DFT results

RuIrSi2 (P4/mmm) (on the lattice of RuCoSi2) was studied in PBEsol, where its computed band gap equals 0.00 eV.

Within r2SCAN, Al₅Ni (P4/mmm, #123) is found to have a computed band gap of 0.00 eV.

Within LDA, MgLiAs (F-43m, #216) is found to have a computed band gap of 1.24 eV.

Within WC, 2H-SiC (P6₃mc, #186) (+2.4% uniaxial strain along [0001]) is found to have a computed band gap of 2.02 eV. Experiment gives unstrained SiC (2H, P63mc) a band gap of 3.3 eV (indirect).

Ag₂TaTi (P-6m2, #187) (on the lattice of TiTaCu2) was studied in PBEsol, where its computed band gap equals 0.00 eV.

Within PBE, ScInN₂ (R3m, #160) is found to have a computed band gap of 1.32 eV.

CsBr (Pm-3m, #221) (on the lattice of CsCl) was studied in GW (G₀W₀@PBE), where its computed band gap equals 6.60 eV. In the lab, unstrained CsBr (CsCl type, Pm-3m) shows a band gap of 7.3 eV (mostly low-temperature values).

Within PBE0@PBE, InAlP2 (P3m1) is found to have a computed band gap of 2.81 eV. Experimentally, In0.5Al0.5P (zincblende random alloy, F-43m) has a smallest direct gap of 2.6 eV (film, low-temperature optical absorption).

rutile SnO₂ (P4₂/mnm, #136) (-0.75% biaxial strain in the (001) plane) was studied in AM05, where its computed band gap equals 0.36 eV. As measured, unstrained SnO2 (tetragonal, P42/mnm) has a band gap of 3.6 eV.

Within HSE06@PBE, Li2O (Fm-3m) (+2.4% biaxial strain in the (111) plane) is found to have a computed band gap of 6.54 eV. When unstrained Li2O (Fm-3m) is measured, the band gap is 8.0 eV.

antifluorite Li₂Se (+1.6% uniaxial strain along [001], other dimensions held) was studied in GW (G₀W₀@PBE), where its computed band gap equals 4.38 eV.

NaCl-type BaSe (+2% biaxial strain in the (001) plane, other dimensions held) was studied in GW (G₀W₀@PBE), where its computed band gap equals 3.14 eV. Experimentally, unstrained BaSe (Fm-3m) has a band gap of 3.6 eV.

MgCdHgS3 (P3m1) was studied in GW (G₀W₀@PBE), where its computed band gap equals 1.33 eV.

Within PBE, cubic TaKO₃ (at 20 GPa) is found to have a computed band gap of 2.32 eV. Experiment gives TaKO3 (Pm-3m) at ambient pressure a band gap of 3.55 eV (295 K, spectroscopic ellipsometry).

GaP was studied in GLLB-SC, where its computed band gap equals 2.53 eV. In the lab, GaP (F-43m) shows a band gap of 2.26 eV (zinc blende, indirect).

Within WC, La3CdHg2 (P-3m1) is found to have a computed band gap of 0.00 eV.

VGeSi (P4/nmm, #129) was studied in PBEsol, where its computed band gap equals 0.00 eV.

orthorhombic FeS₂ was studied in GW (G₀W₀@PBE), where its computed band gap equals 0.66 eV.

Within LDA (VWN), Al₃P₂As (I-4m2, #119) is found to have a computed band gap of 1.38 eV.

Within r2SCAN, Pt₂Mo₅Ta (P-4m2, #115) is found to have a computed band gap of 0.00 eV.

Within PBE, α-Ta (at 16 GPa) is found to have a computed band gap of 0.00 eV. When Ta (Im-3m) at ambient pressure is measured, the band gap is 0 eV (a metal, no gap).

Within PBE0, Si₂GeSn (Pmm2, #25) (+2.25% biaxial strain in the (001) plane) (remark: doubtful: the step to a band edge, which was taken from another method's bands, may not hold here) is found to have a computed band gap of 1.24 eV.

LiO3Br (R3m) was studied in HSE06, where its computed band gap equals 5.51 eV.

Li4ClF3 (Pm-3m) was studied in HSE06@PBE, where its computed band gap equals 9.30 eV.

Within PBEsol, MgO (+2% biaxial strain in the (111) plane, other dimensions held) is found to have a computed band gap of 4.18 eV. As measured, unstrained MgO (magnesia, Fm-3m) has a band gap of 7.8 eV.

Within mBJ, cubic K2SiF6 (Fm-3m) (at 3 GPa) is found to have a computed band gap of 12.04 eV. In the lab, K2SiF6 (Fm-3m) at ambient pressure shows an optical gap of 9.6 eV (powder, 7.3 K, exciton peak in synchrotron VUV luminescence excitation spectrum).

Within PBEsol, Cd2SSe (P-4m2) (+1% uniaxial strain along [001]) is found to have a computed band gap of 0.66 eV.

Within r2SCAN, Au (Fm-3m) is found to have a computed band gap of 0.00 eV. In the lab, Au (Fm-3m) shows a band gap of 0 eV (a metal, no gap).

Within revPBE, CuScO2 (P63/mmc) (on the lattice of CuInO2) is found to have a computed band gap of 2.19 eV. As measured, unstrained CuScO2 (phase not stated) has an optical gap of 3.3 eV.

TlSe-type InTlTe₂ (on the lattice of TlInSe2) was studied in r2SCAN+rVV10, where its computed band gap equals 0.21 eV. Experimentally, unstrained InTlTe2 (I4/mcm) has a band gap of 0.86 eV (indirect).

Within PBEsol0, α-CsCl (Pm-3m) is found to have a computed band gap of 7.27 eV. Experimentally, CsCl (Pm-3m) has a band gap of 8.3 eV.

InRbSe₂ (R-3m, #166) was studied in mBJ, where its computed band gap equals 2.39 eV.